Q: What does r²SCAN give for monoclinic Ca1 Mg1 Rb2 Sb2 (space group P2_1/m)?
A: The volume per atom is 37.7 Å³ per atom.

Task: estimate the SevenNet-l3i5 (machine-learned potential) result for orthorhombic Cu4 Ir1 (space group Immm).
Answer: volume per atom 12.6 Å³ per atom

Q: What does PBEsol give for triclinic As9 S2 Se4 (space group P-1)?
A: The volume per atom is 21.2 Å³ per atom.

Q: What does PET-OMat-S (machine-learned potential) give for Ir2NiCuAl4 (space group Amm2)?
A: The volume per atom is 13.3 Å³ per atom.

Q: What does HSE06 give for tetragonal Ni2 Np1 Si2 (space group I4/mmm)?
A: The volume per atom is 14.8 Å³ per atom.

Task: estimate the r²SCAN result for cubic IrO2 (iridium dioxide) (space group Pa-3) (biaxially strained by +1.5% in the (001) plane).
Answer: volume per atom 10.0 Å³ per atom
Measurements on unstrained IrO2 (P42/mnm) find a volume of 10.68 Å³/atom (diffraction).

Task: estimate the HSE06 result for Au2In5 (space group C2/m).
Answer: volume per atom 23.9 Å³ per atom

Task: estimate the PBEsol result for orthorhombic La3 Lu1 Ru4 Sn2 (space group Amm2).
Answer: volume per atom 21.8 Å³ per atom